Calculated properties

Compound, Space group, System, Theory, Remark, Result, experiment
Ag4S3O3, P1, +1% biaxial strain in the (100) plane, r2SCAN, without LO-TO splitting, highest optical phonon frequency at Γ 518 cm^-1, -
MnPb2, I4/mcm, -, LDA, not the ground state, magnetization M 1.2 μ_B/atom, -
Nb, Im-3m, +1.5% uniaxial strain along [001], PET-MAD-S 1.6 (machine-learned potential), -, V/N 18 Å³ per atom, unstrained Nb (Im-3m): volume 18.56 Å³/atom (diffraction)
K3NaAg2Te3, Amm2, -, r2SCAN, -, hole conductivity effective mass (directional harmonic mean) 0.283 mₑ, -
Hg4Be3Se2Te5, R3m, -, PBEsol, -, frequency of the lowest Γ-point optical mode (negative values denote imaginary frequencies) 14.16 cm^-1, -
RuGe, P6/mmm, -, HISS, -, frequency of the lowest Γ-point optical mode (negative values denote imaginary frequencies) -164.3 cm^-1, -
BaMgGaSn2, I-4m2, -, MS2, -, V/N 28 Å³ per atom, -
γ-GaSe, R3m, -, HSE06+D3, -, a-axis length 3.760 Å; c-axis lattice parameter 24.50 Å; crystal density 4.939 g/cm³; mean nearest-neighbour distance 2.453 Å; minimum first-shell distance around Se 2.457 Å; distance from selenium to the furthest atom in its first coordination sphere 2.458 Å, "a = 3.755, c = 23.91 Å (γ (3R)); GaSe (phase not stated): density 5.03 g/cm³ (298 K)"
Pb3ZnSTe3, Amm2, -, LDA, -, heat of formation -0.3 eV/atom, -
ordered Sn0.5Ge0.1Si0.4, Imm2, -, LAK, doubtful: it includes the strain energy of another functional's geometry, heat of formation 0.2 eV/atom, -
Nb3CN2, Amm2, -, r2SCAN, -, density of electronic states g(E) within roughly 0.2 eV on either side of the Fermi level 0.234 states/eV per atom; direction-averaged Drude plasma frequency 3.494 eV; orientationally averaged ρλ figure of merit 20.86 10⁻¹⁶ Ω m², -
Al2TeSe4, I4/m, at 0.5 GPa, PBEsol, -, frequency of the lowest Γ-point optical mode (negative values denote imaginary frequencies) 93.77 cm^-1; average lattice thermal conductivity at 300 K 4.509 W/(m·K); κL perpendicular to c at 300 K 3.926 W/(m·K); c-axis lattice thermal conductivity at 300 K 5.673 W/(m·K); average lattice thermal conductivity of the isotopically pure crystal at 300 K 4.635 W/(m·K), -
Ti2VSi2, P4/mbm, +0.5% uniaxial strain along [110], r2SCAN, -, frequency of the lowest Γ-point optical mode (negative values denote imaginary frequencies) 148.0 cm^-1, -
ScSbCr2O6, R3, -, HISS, not the ground state; doubtful, electron effective mass m* 1.39 mₑ, -
Lu2RhNi, P4/mmm, -, PBEsol, -, elastic stiffness coefficient c33 179.6 GPa; elastic stiffness coefficient c44 52.19 GPa; ν (Hill average) 0.321; longitudinal sound velocity vl (polycrystalline) 3.919 km s⁻¹; polycrystalline shear wave velocity 2.014 km s⁻¹; Debye temperature from elastic constants 257.8 K, -
Hf2TaC3, P-3m1, -, HSE06, -, frequency of the lowest Γ-point optical mode (negative values denote imaginary frequencies) 102.3 cm^-1, -
InGa2Al3Sb6, P3m1, +2% biaxial strain in the (11-20) plane, PET-MAD-S 1.6+D3(BJ) (machine-learned potential), -, "strain energy Es 7.114 meV atom⁻¹; average in-plane normal stress (+ tensile, − compressive) 1.905 GPa", -
TeAsCl, P6_3mc, -, HSE06+D3, -, theoretical smallest valence-to-conduction band gap at the same k-point 1.876 eV, -
Lu2PdAg, P4/mmm, -, rev-vdW-DF2, -, V/N 21 Å³ per atom, -
Cs2H2FCl3, Fmm2, -2.4% uniaxial strain along [100], r2SCAN, -, a-axis length 8.541 Å; lattice parameter b 10.04 Å; c-axis lattice parameter 10.38 Å; crystal density 2.932 g/cm³; mean nearest-neighbour distance 1.928 Å; minimum first-shell distance around Cs 3.469 Å, -
Zr2InAl, Cmmm, -, MS-PBEl, -, V/N 21 Å³ per atom, -
Cs2CaCd2Se4, C2/m, -, r2SCAN, -, V/N 32 Å³ per atom, -
YO2, C2/m, on the lattice of LaO2, BEEF-vdW, -, theoretical band gap 3.2 eV, -
Rb2Sc2F4Br3Cl, I4mm, -3% biaxial strain in the (001) plane, PBEsol, -, V/N 23 Å³ per atom, -
KMg4Sb3, P4/mmm, at 2 GPa, HSE06, -, theoretical smallest valence-to-conduction band gap at the same k-point 1.357 eV, -
ordered BeZn0.5Cd0.5Se2, Pm, -, r2SCAN, -, total (electronic + ionic) dielectric constant 9, -
Dy2Ni2Te, P-6m2, -, PET-OMat-S (machine-learned potential), -, frequency of the lowest Γ-point optical mode (negative values denote imaginary frequencies) 69.14 cm^-1, -
rock-salt MgO, -, "+2% uniaxial strain along [001], other dimensions held", PBEsol, -, theoretical band gap 4.4 eV, unstrained MgO (Fm-3m): band gap 7.8 eV
ordered Na0.5Li0.5SnBr3, R3, -, r2SCAN, -, total (electronic + ionic) dielectric constant 11, -
face-centered cubic Ag, -, -2% uniaxial strain along [110], TASK, -, density of electronic states g(E) within roughly 0.2 eV on either side of the Fermi level 0.240 states/eV per atom; Fermi velocity averaged over the Fermi surface 15.77 10⁵ m/s; direction-averaged Drude plasma frequency 9.689 eV; orientationally averaged ρλ figure of merit 8.492 10⁻¹⁶ Ω m², "unstrained Ag (Fm-3m): plasma energy 9.1 eV (300 K, infrared Drude fit)"
K2AuCuSe2, C2/m, -, r2SCAN+D4, -, "direction-averaged optical dielectric constant 4.778; n_avg (long-wavelength limit, mean over directions) 2.186", -
ordered Sr0.5Ca0.5CuSi, P4mm, -, PET-OMat-S (machine-learned potential), -, frequency of the lowest Γ-point optical mode (negative values denote imaginary frequencies) 82.94 cm^-1, -